DFT results

SiGe (space group No. 156), -1% biaxial strain in the (10-10) plane by PBEsol -> volume 21.1 Å^3/atom
cubic barium titanium oxide by PBE -> volume 13.1 Å^3/atom; vs experiment: volume = 12.89 Å³/atom (diffraction)